Simulation summary

With PET-OMAD-S (machine-learned potential), we obtain for ZrTa₃Nb₄N₈ (P3m1) ((0001) plane strained biaxially by +1.5%, remaining dimensions unchanged) an energy relative to the unstrained cell of 9.779 meV/atom and a mean in-plane stress, positive in tension of 9.562 GPa.
With PBE0@PBE, we obtain for AlGa₂N₃ (Imm2) (under biaxial strain of +1.5% in the (001) plane) a calculated smallest direct gap of 4.291 eV. When AlGa2N3 (alloy, P63mc) is measured, the band gap is 4.09 eV (film, photoluminescence peak).